First-principles data

At the DD-r²SCANH level, Mg2C in Fm-3m shows a computed band gap of 1.71 eV.

At the DFT-r2SCAN level, AgAsSeS in Cc shows a formation energy of -0.14 eV per atom.

At the DFT-r2SCAN level, Si₃Ta₃Ti₂ in P6₃/mcm shows a volume of 15.3 Å³ per atom.

According to DFT-r2SCAN, NaHg2F7 in P1 has a density of 6.61 g/cm³, an energy above competing phases of 15 meV/atom, a cohesive energy of 2.43 eV/atom and a states at Fermi level of 0.33 per eV per atom.

According to DFT-r2SCAN, Bi₄Gd₃Ni₃ in I4̄3d has a volume of 22.9 Å³ per atom.

At the r²SCAN+rVV10 level, CdTe₂Tl₂ in R3̄m shows a formation energy of -0.34 eV per atom.

According to r²SCAN+rVV10, IrSBr5 in Cc has a volume of 30.3 Å³ per atom.

At the r²SCAN+U level, LiInMo3O8 in P3m1 shows a swelling with the Li, against the emptied crystal of -2.2 %, a mean voltage for removing all the Li of 3.31 V, a mean binding energy of the Li of 3.31 eV per atom, an energy above rivals with all the Li removed of 129 meV per atom and an energy above rivals once emptied of Li of 129 meV per atom.

According to DFT-r2SCAN, brownmillerite GaO₅ScSr₂ has an electronic permittivity by r2SCAN of 3.65.

According to DFT-r2SCAN, MnNa₂NiP₂ in P4/nmm has a density of 3.52 g/cm³, an energy above competing phases of 18 meV/atom, a cohesive energy of 3.41 eV/atom and a states at Fermi level of 0.32 per eV per atom.

According to DFT-PBE, Ge₂HoRu₅V in P4/mmm has a volume of 15.8 Å³ per atom.

At the r²SCAN+rVV10 level, Cl₆LiNaW in Pmmm shows a density of 3.01 g/cm³, an energy above competing phases of 224 meV/atom and a cohesive energy of 3.46 eV/atom.

According to HSEsol, STeZn₂ in I4̄2d has a computed band gap of 2.48 eV. Measurements on ZnS0.5Te0.5 (alloy) find a band gap of 2.36 eV.

At the DFT-r2SCAN level, AlCo₂Hf in Fm3̄m shows a net magnetic moment of 0.00 μB per atom. Experimentally, it has a saturation moment per atom of 0.205 μB.

At the DFT-r2SCAN level, Lu₆NiPdSn in Immm shows a volume of 24.0 Å³ per atom.

According to DFT-PBEsol, AlO₄V in F4̄3m has a computed least direct gap of 3.61 eV.